Hg4Zn4S7Se (P3m1), -4.5% uniaxial strain along [0001]
functional: DFT-PBE
lowest optical phonon at the zone centre (negative if imaginary): 15.82 cm⁻¹

MoSeTe (P-6m2), +3.6% biaxial strain in the (0001) plane, other dimensions held
functional: HSE06@PBE
remark: doubtful: the step to a band edge, which was taken from another method's bands, may not hold here
theoretical band gap: 0.62 eV

Rb2Te (P63/mmc), at 3 GPa
functional: DFT (LDA)
electron effective mass: 0.23 electron masses

RbAgCl₂ (P3̄m1)
functional: HSE03
theoretical smallest direct gap: 3.869 eV

NaInS₂ (Pna2₁)
functional: PBE+D3
theoretical smallest direct gap: 2.188 eV

HfZr₂NbO₈ (Pmm2)
functional: PET-OMat-S (machine-learned potential)
bulk modulus: 167 GPa

SrCaZr₂O₆ (P4/mmm)
functional: DFT-PBEsol
volume: 14.0 Å³ per atom

tetragonal SnO
functional: DFT (LDA)
lowest optical phonon at the zone centre (negative if imaginary): 119.4 cm⁻¹

rocksalt NbC
functional: DFT (LDA)
remark: without LO-TO splitting
highest zone-center phonon: 549 cm⁻¹
experiment: zone-centre TO phonon 17 THz (zone-centre optical mode, TO and LO not distinguished)

BaZnCd₂O₄ (P4/mmm)
functional: revPBE
density of states within about 0.2 eV of the Fermi level: 0.101 states/eV per atom

Zn2STe (P-4m2)
functional: DFT-PBE
lowest optical phonon at the zone centre (negative if imaginary): 67.50 cm⁻¹

rhombohedral KNbO3 (R3m)
functional: DFT-PBEsol
lattice constant a: 5.657 Å
lattice constant c: 6.945 Å
density: 4.659 g/cm³
mean distance to the nearest neighbour: 2.072 Å
experiment: KNbO3 (orthorhombic, Amm2): density 4.621 g/cm³ (single crystal)

ordered Ga₀.₇₅Al₀.₂₅As (R3m), uniaxial strain ε = +1.5% along [11̄00]
functional: DFT-PBEsol
lattice constant a: 4.049 Å
lattice constant c: 39.15 Å
density: 4.851 g/cm³
mean distance to the nearest neighbour: 2.455 Å
shortest distance from As to its first shell of neighbours: 2.451 Å
longest distance from As to its first shell of neighbours: 2.472 Å

SbInS₂ (P6̄m2)
functional: MACE-MPA-0 (machine-learned potential)
volume: 26.9 Å³ per atom

Ba₄As₃ (I4̄3d)
functional: PBE+D4
density of states within about 0.4 eV of the Fermi level: 0.662 states/eV per atom

ZnSiPAs (P3m1)
functional: PET-OMAD-S (machine-learned potential)
shear modulus (Hill average): 39.33 GPa
Young's modulus (Hill average): 99.45 GPa
elastic constant C11: 130.4 GPa
elastic constant C12: 56.16 GPa
elastic constant C13: 26.57 GPa
elastic constant C33: 153.3 GPa

westerveldite (FeAs)
functional: PET-OMat-S (machine-learned potential)
remark: not the ground state
formation energy: -0.20 eV per atom
experiment: formation enthalpy -43.51 kJ/mol, or -0.2255 eV/atom (westerveldite, 298.15 K)

KLaCr₂O₆ (P4/mmm)
functional: DFT-PBE
density of states within about 0.2 eV of the Fermi level: 0.488 states/eV per atom
largest spin moment on one atom: 1.568 μB

MnTi₃O₄F₆ (Fm3̄m)
functional: DFT-r2SCAN
largest spin moment on one atom: 4.640 μB

NbO₂ (C2/m)
functional: DFT-r2SCAN
volume: 13.5 Å³ per atom
experiment: NbO2 (I41/a): volume 11.59 Å³/atom (diffraction)

Ga₄TeSe₂S (R3m)
functional: PET-OMat-S+D3(BJ) (machine-learned potential)
lowest optical phonon at the zone centre (negative if imaginary): 20.82 cm⁻¹

Ba₂LaAg₅Te₆ (C2/m)
functional: MS2
remark: doubtful: it includes the strain energy of another functional's geometry
formation energy: -0.88 eV per atom

Sn₃GeSi₂N₈ (Pm), -1.2% (001) biaxial strain
functional: PET-MAD-S 1.6 (machine-learned potential)
volume: 13.2 Å³ per atom

NiPd (P6₃/mmc)
functional: DFT-PBEsol
magnetic moment: 0.52 μB per atom